{"formula": "CuMnFeTe3", "sg": "Cc", "xc": "a study of an altermagnet's splitting in HSE06 (with r²SCAN's k-mesh correction)", "remark": "from a coarse k-mesh", "HSE06-calculated average altermagnetic (AM) splitting of opposite-spin bands [eV]": 0.064}
{"formula": "B2 Cu1 Li1 Ni2", "sg": "P6222", "case": "pH: 7", "xc": "a Pourbaix diagram (r²SCAN, with tabulated energies of ions and oxides)", "thermodynamic driving force for aqueous decomposition at pH 7 and a potential of 1.23 V [eV atom⁻¹]": 3.70, "proportion of atoms other than O and H forming aqueous or gaseous species at 1.23 V and pH 7 [%]": 83, "volume ratio of oxygen-containing solid products to the parent phase at pH 7 and 1.23 V": 0.4}
{"formula": "Ag2 Li1 S3 Sb1", "sg": "Cc", "xc": "r²SCAN+rVV10", "cell volume per atom [Å³/atom]": 21.3}
{"formula": "Ge2 La1 Mn1", "sg": "Cmcm", "xc": "DFT (r2SCAN)", "density [g/cm³]": 6.62, "energy relative to the most stable decomposition products [meV per atom]": 14, "cohesive energy (E_coh) [eV atom⁻¹]": 4.41, "DOS at the Fermi level [per eV per atom]": 0.37}
{"formula": "Sc3NiSi3", "sg": "C2/m", "xc": "DFT (PBE)", "density [g/cm³]": 3.92, "energy relative to the most stable decomposition products [meV per atom]": -3, "cohesive energy (E_coh) [eV atom⁻¹]": 5.27, "DOS at the Fermi level [per eV per atom]": 0.50}
{"formula": "lithium chromate(V)", "sg": "Pmn21", "case": "double counting: following, kelvin: 1200", "xc": "PBEsol+DMFT at 1200 K, paramagnetic", "E_g (DMFT, paramagnetic) [eV]": 0.0, "correlation-induced mass enhancement calculated with DMFT": 1.7, "DMFT electronic specific heat coefficient per formula unit [mJ/(mol K²)]": 66.9, "largest persistent on-site moment along one axis in the paramagnetic DMFT solution [μ_B]": 1.0, "largest DMFT instantaneous local moment m_inst along the spin quantisation axis [μ_B]": 1.79}
{"formula": "magnesium metaborate", "sg": "P21/c", "xc": "TASK", "calculated offset of the lowest direct gap above the band gap from the TASK meta-GGA [eV]": 0.33}
{"formula": "Co3 H1", "sg": "P6322", "case": "double counting: fixed, kelvin: 1200", "xc": "PBEsol+DMFT at 1200 K with a fixed double counting, paramagnetic", "E_g (DMFT, paramagnetic) [eV]": 0.0, "correlation-induced mass enhancement calculated with DMFT": 1.9, "DMFT electronic specific heat coefficient per formula unit [mJ/(mol K²)]": 51.4, "largest persistent on-site moment along one axis in the paramagnetic DMFT solution [μ_B]": 0.9, "largest DMFT instantaneous local moment m_inst along the spin quantisation axis [μ_B]": 1.58}
{"formula": "LiTlPo", "sg": "R-3m", "xc": "r²SCAN+rVV10", "formation enthalpy [eV atom⁻¹]": -0.56}
{"formula": "Bi2 F7 Rb1", "sg": "Pmmn", "xc": "hybrid DFT (HSE06)", "calculated E_g^dir [eV]": 6.20}
{"formula": "ordered Na0.2Li0.8F", "sg": "C2/m", "xc": "hybrid DFT (HSE06)", "calculated bandgap [eV]": 10.26}
{"formula": "orthorhombic vanadium pentoxide", "sg": "Pmmn", "xc": "DFT (r2SCAN)", "density [g/cm³]": 3.39, "cohesive energy (E_coh) [eV atom⁻¹]": 5.83, "experiment": "density 3.32 g/cm³ (293 K), cohesive energy 3802 kJ/mol, or 5.629 eV per atom (orthorhombic, atomization energy at 0 K)"}
{"formula": "Ra2CaMoO6", "sg": "Fm-3m", "xc": "DFT (PBEsol)", "cell volume per atom [Å³/atom]": 15.0}
{"formula": "Pt3 Y2 Zn1", "sg": "R-3m", "xc": "DFT (r2SCAN)", "net magnetization [μB/atom]": 0.00}
{"formula": "Ca3 Co1 O6 Zn1", "sg": "R-3c", "case": "double counting: following, kelvin: 600", "xc": "PBEsol+DMFT at 600 K", "magnetic-ion share of the DOS at whichever edge of that gap has the smaller share [%]": 74}
{"formula": "Co2 O5 S1", "sg": "I41/amd", "xc": "r²SCAN+U", "calculated E_g^dir [eV]": 2.54}
{"formula": "Cl12 P2 S2", "sg": "P3", "xc": "r²SCAN+D4", "density [g/cm³]": 2.10, "energy relative to the most stable decomposition products [meV per atom]": 87}
{"formula": "Ga3 Nb1 Tb1 Zr3", "sg": "C2/m", "xc": "DFT (PBE)", "modulus of rigidity (G) [GPa]": 45, "Young's modulus [GPa]": 118}
{"formula": "Hf1 Pt2 Th1", "sg": "P21/m", "case": "spin-paired calculation", "xc": "DFT (r2SCAN)", "calculated bandgap [eV]": 0.00}
{"formula": "Ge2 Na1 O6 Sc1", "sg": "C2/c", "xc": "DFT (r2SCAN)", "cell volume per atom [Å³/atom]": 12.4, "experiment": "volume 12.38 Å³/atom (293 K, diffraction)"}
{"formula": "RbKMgF4", "sg": "P-6", "xc": "PBE0", "net magnetization [μB/atom]": 0.00}
{"formula": "RbCuC2", "sg": "P42/mmc", "xc": "DD-r²SCANH with spin-orbit coupling", "DD-r²SCANH direct–fundamental gap difference E_g,dir − E_g [eV]": 0.00}
{"formula": "Hf2 S6 Ti1", "sg": "P-31m", "xc": "r²SCAN+D4", "cell volume per atom [Å³/atom]": 21.7}
{"formula": "Li2Mn3Zn2As4", "sg": "I-42m", "xc": "r²SCAN+rVV10", "density [g/cm³]": 4.94, "energy relative to the most stable decomposition products [meV per atom]": 30, "cohesive energy (E_coh) [eV atom⁻¹]": 3.15}